Computed values

| Crystal | Space group | System | Functional | Remark | Result | measured |
|---|---|---|---|---|---|---|
| Ta2PdS6 | C2/m | point defect Si_S (site 3 of 3), 1 in 18 | rVV10 | - | electronic DOS in a window of about ±0.4 eV centered on the Fermi energy 0.234 states/eV per atom | - |
| SrCu3 | R-3m | (11-20) surface, 6.2 Å film | r2SCAN | - | electronic DOS in a window of about ±0.2 eV centered on the Fermi energy 0.363 states/eV per atom | - |
| PdCuIn4 | I422 | - | WC | - | electronic DOS in a window of about ±0.4 eV centered on the Fermi energy 0.384 states/eV per atom | - |
| LaY2In3 | P4/mmm | point defect Ge_In (14-fold site), 1 in 12 | PBEsol | - | electronic DOS in a window of about ±0.4 eV centered on the Fermi energy 0.686 states/eV per atom | - |
| BaSrCaRuO6 | F-43m | - | OFR2 | not the ground state; doubtful: the cell and its end members may not have kept one structure | excess enthalpy over a mechanical mixture of Fm-3m Ba2CaRuO6 and Fm-3m Sr2CaRuO6 2.172 meV per atom | - |
| Nb3Ir | Pm-3n | Lu substituting for Nb, 8.33% Lu | HSE06 | - | electronic DOS in a window of about ±0.4 eV centered on the Fermi energy 0.443 states/eV per atom | - |
| YSc6GaN8 | Pmm2 | neutral Y-on-Sc antisite (site 5 of 6), 32-atom cell | HSE06 | doubtful: the cells may differ in a second way, such as a distortion that only some of them made, so their differences needn't come from the stated change | theoretical largest energy gap near the Fermi level 1.240 eV; theoretical energy gap between occupied and unoccupied states 1.240 eV | - |
| CoNi3Cu4 | R3m | - | EAM (force field) | - | lowest Γ-point phonon frequency excluding acoustic modes (imaginary reported as negative) 48.58 cm⁻¹ | - |
| ordered Al2Te0.5S2.5 | Imm2 | - | PET-OMat-S (machine-learned potential) | - | E_form -0.97 eV per atom | - |
| KNbO3 | Amm2 | N substituting for O (5-fold site), 1 in 24 | HSEsol | - | theoretical energy gap between occupied and unoccupied states 1.694 eV; net spin magnetic moment per cell 1 μB; largest on-site spin moment 0.685 μB | - |
| ZrTi3N4 | I4/mmm | C substituting for N (next to 4 Ti and 2 Zr), 1 in 16 | r2SCAN | - | electronic DOS in a window of about ±0.4 eV centered on the Fermi energy 0.407 states/eV per atom | - |
| ordered Hf0.25Zr0.75Se1.5Te0.5 | P3m1 | point defect P_Se (site 2 of 6), 1 in 18 | r2SCAN | doubtful: it includes the strain energy of another functional's geometry | substitution energy 1.58 eV | - |
| TiNb3Si2 | Fmm2 | - | PET-OMat-S (machine-learned potential) | - | E_form -0.62 eV per atom | - |
| KNaPdAs2 | Cmcm | - | HSE06 | - | a-axis lattice constant 6.530 Å; unit-cell parameter b 12.72 Å; unit-cell edge length c 6.007 Å; ρ_calc 4.238 g/cm3; average nearest-neighbor distance 2.758 Å; average distance between Pd and its 4 nearest neighbours 2.496 Å | - |
| Fe2Co3Pt5 | P4/mmm | (110) surface, 7.6 Å film | HSE06 | doubtful: it includes the strain energy of another functional's geometry | specific surface energy 1.95 J m-2 | - |
| β-V2O5 | P21/m | Sc substituting for V (4-fold site), 1 in 8 | DD-r2SCANH | doubtful | theoretical largest energy gap near the Fermi level 1.589 eV | undoped V2O5 (orthorhombic layered (Pmmn)): optical gap = 2.3 eV (single crystal, 300 K, transmission EELS) |
| VIr3 | Pm-3m | (311) surface, 3.4 Å film | r2SCAN | - | specific surface energy 3.30 J m-2 | - |
| 1T-NbS2 | P-3m1 | point defect C_S, 2.78% C | r2SCAN+rVV10 | doubtful: the cells may differ in a second way, such as a distortion that only some of them made, so their differences needn't come from the stated change | electronic DOS in a window of about ±0.4 eV centered on the Fermi energy 0.453 states/eV per atom | - |
| NbSn3S8 | P3m1 | - | BEEF-vdW | - | electronic DOS in a window of about ±0.4 eV centered on the Fermi energy 0.217 states/eV per atom | - |
| ordered Si0.5Ge0.5 | P4_122 | (001) surface, 6.9 Å film, hydrogen-capped | optB86b-vdW | - | ionization potential 5.49 eV | - |
| Sc4Ru3Si | P4/mmm | (110) surface, 6.9 Å film | r2SCAN+SOC | - | electronic DOS in a window of about ±0.2 eV centered on the Fermi energy 0.769 states/eV per atom | - |
| Fe3CoSn4 | Im-3m | - | PBEsol | not the ground state | ρ_calc 9.857 g/cm3; average nearest-neighbor distance 2.677 Å; a-axis lattice constant 6.182 Å; average distance between Co and its 8 nearest neighbours 2.677 Å; average distance between Fe and its 8 nearest neighbours 2.677 Å | - |
| Ti4SnTe8 | I-4m2 | neutral point defect V_Te (3-fold site), 26-atom cell | PBEsol+DMFT | - | largest persistent d-electron local moment in the paramagnet 0.633 μB; highest instantaneous on-site magnetic moment of the d electrons 1.683 μB | - |
| CaZn4Al2 | I4/mmm | - | r2SCAN | - | a-axis lattice constant 6.783 Å; unit-cell edge length c 5.183 Å; ρ_calc 4.952 g/cm3; average nearest-neighbor distance 2.650 Å; separation of the closest pair of atoms 2.591 Å | - |
| Mg3Rh3In | R-3m | - | PBEsol | - | electronic DOS in a window of about ±0.4 eV centered on the Fermi energy 0.304 states/eV per atom | - |
| V2MnSn5Si | C2 | - | r2SCAN | doubtful: it includes the strain energy of another functional's geometry | E_form 0.22 eV per atom | - |
| Y2ScGa9 | P4/mmm | point defect Lu_Y, 1 in 4 | PBEsol | - | substitution energy 0.18 eV | - |
| Mg2LaZnP3 | P6_3/mmc | point defect As_P (3-fold site), 1 in 18 | MACE-MPA-0 (machine-learned potential) | - | substitution energy 0.10 eV | - |
| CaYCu2Ge2 | P-3m1 | (11-20) surface, 6.3 Å film | WC | - | electronic DOS in a window of about ±0.2 eV centered on the Fermi energy 0.662 states/eV per atom | - |
| K3YCl6 | R-3 | point defect O_Cl, 1 in 24 | r2SCAN | - | net spin magnetic moment per cell 1 μB; largest on-site spin moment 0.870 μB | - |
| BaSr2MgSi2O8 | P-3m1 | - | r2SCAN | - | a-axis lattice constant 5.495 Å; unit-cell edge length c 7.020 Å | - |
| ordered In0.5Al0.5As | P3m1 | (11-20) surface, 16.6 Å film | HSE06 | - | theoretical bandgap 1.70 eV | - |